formula & symmetry & system & theory & remark & result & experimental value \\
\hline
BaLa$_{2}$SnO$_{6}$ & R3 & under uniaxial strain of +3% in the [0001] direction, other dimensions fixed & r2SCAN meta-GGA & - & average nearest-neighbour interatomic distance 2.217 Å; d$_{min}$(O–first shell) 2.104 Å; largest O–ligand distance in the first coordination shell 2.549 Å & - \\
BaZn$_{2}$GeGa & I4mm & - & DFT (PBEsol) & - & mass density 6.507 g cm⁻³; average nearest-neighbour interatomic distance 2.749 Å; lattice constant a 4.421 Å; c 10.72 Å; ⟨d⟩ from the Ga site to its 5 NNs 2.591 Å & - \\
InAl$_{4}$SbAs$_{4}$ & R3m & +1% equibiaxial strain in (11-20), other strain components zero & HSE06 hybrid DFT & - & average nearest-neighbour interatomic distance 2.513 Å; d$_{min}$(Sb–first shell) 2.611 Å; largest Sb–ligand distance in the first coordination shell 2.683 Å & - \\
KNaIn2Si2 & P4mm & - & DFT (PBEsol) & - & elastic constant C$_{44}$ 9.29 GPa; Poisson's ratio from the Hill-averaged bulk and shear moduli 0.324; polycrystalline P-wave velocity 3.497 km/s; aggregate shear-wave velocity V$_{S}$ 1.785 km/s; Debye temperature from elastic constants 200.6 K & - \\
Cd$_{2}$Au$_{3}$Si & R-3m & in the Cd$_{2}$Ni$_{3}$Si lattice & DFT-LDA & - & N(E) within ~0.2 eV of E$_{F}$ 0.177 states/eV per atom & - \\
TiNbC$_{2}$ & R3m & - & HSE06 hybrid DFT & - & N(E) within ~0.2 eV of E$_{F}$ 0.368 states/eV per atom; Fermi-surface average of v$_{F}$ 4.195 10⁵ m/s; Hill shear modulus 167.1 GPa; Young's modulus (Voigt–Reuss–Hill average) 419.0 GPa; elastic constant C$_{11}$ 519.5 GPa; elastic constant C$_{12}$ 149.7 GPa & - \\
La$_{2}$PtSe & R-3m & - & PET-OMat-S (machine-learned potential) & - & lowest ω$_{opt}$(Γ) (< 0 if imaginary) 65.66 cm^-1 & - \\
MnSeF & P3m1 & - & DFT-LDA & - & net magnetic moment μ 1.3 μ_B/atom & - \\
Rb2Na2MgZn3As4 & Fmm2 & - & mBJ & doubtful & m$_{h}$* (harmonic average over directions) 0.579 m₀ & - \\
Ta$_{2}$O$_{3}$ & C2/c & - & DFT-LDA & - & heat of formation -2.7 eV atom⁻¹ & - \\
Ti$_{5}$Te & Cmmm & pressure: 8 GPa & DFT (PBEsol) & without LO-TO splitting & highest-frequency Γ mode without LO–TO splitting 285 cm^-1 & - \\
TaTi2S5Se & P3m1 & - & rVV10 & - & elastic constant C$_{33}$ 47.38 GPa; elastic constant C$_{44}$ 7.80 GPa; Poisson's ratio from the Hill-averaged bulk and shear moduli 0.289 & - \\
SnPbAuI$_{7}$ & P1 & - & MACE-MPA-0+D3(BJ) (machine-learned potential) & - & K$_{0}$ 15 GPa & - \\
Si3GeC6 & Cm & +1.5% biaxial strain in the (100) plane & PET-MAD-S 1.6 (machine-learned potential) & without LO-TO splitting & highest-frequency Γ mode without LO–TO splitting 961 cm^-1 & - \\
V$_{2}$Ru$_{3}$Zn & P4/mmm & -2.4% [001] uniaxial strain & HSE06 hybrid DFT & - & elastic strain energy 7.273 meV/atom; longitudinal stress in uniaxial tension (+) or compression (−) -7.301 GPa & - \\
ZrPtNi4 & F-43m & at 5 GPa & DFT-LDA & - & N(E) within ~0.2 eV of E$_{F}$ 0.997 states/eV per atom & - \\
Heusler TiRu2Al & Fm-3m & - & mBEEF & - & heat of formation -0.9 eV atom⁻¹ & - \\
KLaTi$_{2}$O$_{6}$ & P4/mmm & - & DFT (PBEsol) & without LO-TO splitting & highest-frequency Γ mode without LO–TO splitting 739 cm^-1 & - \\
LiNaAl$_{2}$S$_{4}$ & I-4 & - & r2SCAN meta-GGA & - & average volume per atom 21 Å³ per atom & - \\
Pb3MgSnTe5 & R3m & - & SG4 & - & m$_{h}$* (harmonic average over directions) 0.106 m₀ & - \\
Ca3Zn2Ga & P4/mmm & +1% biaxial strain in the (100) plane & MS-B86bl & - & N(E) within ~0.2 eV of E$_{F}$ 0.550 states/eV per atom; elastic strain energy 1.391 meV/atom; average in-plane stress (σ$_{xx}$ + σ$_{yy}$)/2 (tensile > 0) 0.792 GPa & - \\
HfTi$_{3}$Sn$_{8}$ & P422 & - & DFT (PBEsol) & - & heat of formation -0.3 eV atom⁻¹ & - \\
ZnSeF & C2 & +2.4% equibiaxial strain in (001), other strain components zero & r2SCAN meta-GGA & - & elastic strain energy 4.684 meV/atom; average in-plane stress (σ$_{xx}$ + σ$_{yy}$)/2 (tensile > 0) 1.424 GPa & - \\
Zr2Te3SeCl4 & Cm & +1.5% shear strain between [100] and [010] & r2SCAN meta-GGA & - & lowest ω$_{opt}$(Γ) (< 0 if imaginary) 54.88 cm^-1 & - \\
corundum-type Ti$_{2}$O$_{3}$ & R-3c & - & SCAN+rVV10 & - & N(E) within ~0.2 eV of E$_{F}$ 0.449 states/eV per atom & - \\
MgCu2SiSe4 & Pmn21 & -2.4% uniaxial strain along [010] & DFT (PBEsol) & - & calculated energy band gap 0.9 eV & - \\
rutile GeO$_{2}$ & - & - & DFT (PBEsol) & - & lowest ω$_{opt}$(Γ) (< 0 if imaginary) 148.4 cm^-1; orientationally averaged electronic relative permittivity ε$_{r}$,∞ 4.465; isotropically averaged refractive index n(λ → ∞) 2.113; n$_{e}$ − n$_{o}$ 0.072 & electronic permittivity 4.4 (along c), refractive index 2.05 (tetragonal, rutile); GeO2 (hexagonal, P3121): size of the birefringence 0.04 \\
BeTe & F-43m & +1.5% biaxial strain in the (111) plane & TM & - & elastic strain energy 4.353 meV/atom; average in-plane stress (σ$_{xx}$ + σ$_{yy}$)/2 (tensile > 0) 2.071 GPa & - \\
TaCuGe$_{2}$ & P4/nmm & - & TM & doubtful: the cell isn't fully relaxed & heat of formation -0.3 eV atom⁻¹ & - \\
TiSnS$_{4}$ & P3m1 & (0001) plane strained biaxially by -3% & r2SCAN+rVV10 & - & average volume per atom 21 Å³ per atom & - \\
La2AgGa3 & Cm & - & r2SCAN meta-GGA & - & intrinsic resistivity at 300 K 70 μΩ·cm & - \\
NaSrRhF6 & P312 & - & r2SCAN+SOC & doubtful & average electron effective mass 4.54 m₀ & - \\